DFT results

crystal, symmetry, system, functional, remark, result, experiment
NiSi4Ta2V, Pmm2, at 3 GPa, HSE06 hybrid DFT, -, theoretical band gap 0.00 eV, -
CoIr2MoSi3Ta2, Amm2, -, DFT (PBEsol), -, DOS within ~0.2 eV of EF 0.817 states/eV per atom, -
O3W, R-3c, -, DFT (PBEsol), -, V/N 13.5 Å³/atom, O3W (P21/c): volume 13.22 Å³/atom (diffraction)
Ga4S3Te, Pm, -, OFR2, -, theoretical band gap 1.27 eV, -
Ga4Al3P3As4, Imm2, -, revTPSS, -, direction-averaged hole mass mh (harmonic mean) 0.239 m₀, -
C18H12N6NiS4, P-1, -, HSE06+D3(BJ), -, theoretical band gap 2.08 eV, -
Co7Cu2Ni, P3m1, at 20 GPa, SevenNet-l3i5 (machine-learned potential), -, V/N 10.1 Å³/atom, -
AuNi2Sc4Zn, R-3m, -, DFT-LDA, doubtful: it includes the strain energy of another functional's geometry, formation energy per atom -0.52 eV per atom, -
Zr2Ag, Cmmm, on the lattice of Ti2Ag, mTASK, -, DOS within ~0.2 eV of EF 1.162 states/eV per atom, -
CoNiY2, P4/mmm, -, SevenNet-l3i5 (machine-learned potential), -, GH 19.86 GPa; modulus of elasticity (Hill average) 55.32 GPa; single-crystal elastic constant C11 140.1 GPa; single-crystal elastic constant C12 58.74 GPa; single-crystal elastic constant C13 59.08 GPa; single-crystal elastic constant C33 139.7 GPa, -
Co2IrNb, Amm2, uniaxially strained by -1% along [010], DFT (PBEsol), -, "DOS within ~0.2 eV of EF 0.808 states/eV per atom; ΔE vs. the undeformed cell 1.730 meV/atom; uniaxial stress (+ tensile, − compressive) -4.171 GPa", -
BaNiP4Pd, I-4m2, uniaxially strained by -1.5% along [100], SevenNet-l3i5 (machine-learned potential), -, V/N 18.7 Å³/atom, -
Pt4Ta3, I4/mmm, -, PET-OMAD-S (machine-learned potential), -, single-crystal elastic constant C44 120.2 GPa; Poisson's ratio (Voigt–Reuss–Hill average) 0.366, -
Ag2Pd5Te, I4mm, uniaxially strained by -1.2% along [001], HISS, -, "DOS within ~0.2 eV of EF 0.222 states/eV per atom; ΔE vs. the undeformed cell 0.671 meV/atom; uniaxial stress (+ tensile, − compressive) -1.181 GPa", -
AsScSeTe2, R-3m, -, HSE06+D3(BJ), doubtful: it includes the strain energy of another functional's geometry, formation energy per atom -0.80 eV per atom, -
Ni2PtTa, P4/mmm, -, SevenNet-l3i5 (machine-learned potential), -, min. optical phonon freq. at Γ (imag. as negative) 46.52 cm^-1, -
AuCoCu4Sn6, P-3m1, at 20 GPa, DFT (PBEsol), -, DOS within ~0.4 eV of EF 0.339 states/eV per atom, -
Al2As3In2Sb, R3m, -, HSE06 hybrid DFT, -, "theoretical direct gap Eg,dir 0.218 eV", -
Mg3O4Ta, Cmmm, keeping the Mg3VO4 lattice, r2SCAN meta-GGA, -, bulk modulus B 219 GPa, -
NiPtZn10, Imm2, -, HSE06 hybrid DFT, -, DOS within ~0.4 eV of EF 0.233 states/eV per atom, -
CdGaN3Si, Cc, keeping the ZnGaSiN3 lattice, r2SCAN meta-GGA, -, optical absorption threshold at 10 per micron 4.390 eV; optical reflectance for 589 nm light 15.26 %; real part of the complex refractive index at 589 nm 2.282; optical constant k at λ = 589 nm 0.000; real part of the complex refractive index at 193 nm 2.634; optical constant k at λ = 193 nm 0.805, -
CaO7Ti2Zr, C2, -, revTPSS, -, V/N 14.3 Å³/atom, -
O9Pb3SnTiZr, Cm, "-1.5% biaxial strain in (010), no Poisson relaxation", AM05, -, direction-averaged hole mass mh (harmonic mean) 0.654 m₀, -
CaFeOS, Cmc21, -, MACE-MPA-0 (machine-learned potential), doubtful: it relaxed to a cell whose proportions differ from the given one's by over 8%, GH 23.06 GPa; modulus of elasticity (Hill average) 61.37 GPa; max. Γ phonon freq. (computed cell) 437.4 cm^-1; Poisson's ratio (Voigt–Reuss–Hill average) 0.331; polycrystalline longitudinal elastic wave velocity vl 5.271 km s⁻¹; S-wave velocity of the polycrystalline material 2.651 km s⁻¹, -
Hg6S3Se2Te, -, "freestanding sheet, +0.8% in-plane biaxial strain", DFT (PBEsol), doubtful, direction-averaged hole mass mh (harmonic mean) 0.243 m₀, -
ScNi2Si3, I4/mmm, +1% uniaxial strain along [100], r2SCAN meta-GGA, -, V/N 14.1 Å³/atom, -
Hf2S5Se3Zr2, Pm, -, TM, doubtful: it includes the strain energy of another functional's geometry, formation energy per atom -1.56 eV per atom, -
Ti2MoAl3, Cmmm, -, HSE06 hybrid DFT, -, DOS within ~0.2 eV of EF 0.509 states/eV per atom, -
BN2Sc, P3m1, -, PET-MAD-S 1.6 (machine-learned potential), without LO-TO splitting, highest Γ-point phonon frequency 1119 cm^-1, -
Cs2Na2HgSb2, R-3m, -, r2SCAN meta-GGA, doubtful, direction-averaged hole mass mh (harmonic mean) 0.895 m₀, -
Cu6Fe2S8Zr, P-4m2, -, MACE-MPA-0 (machine-learned potential), not the ground state, min. optical phonon freq. at Γ (imag. as negative) 51.58 cm^-1, -
A15 AuTa3, -, uniaxially strained by -2.4% along [110], CHGNet 0.3.0 (machine-learned potential), -, "ΔE vs. the undeformed cell 3.295 meV/atom; uniaxial stress (+ tensile, − compressive) -2.457 GPa", -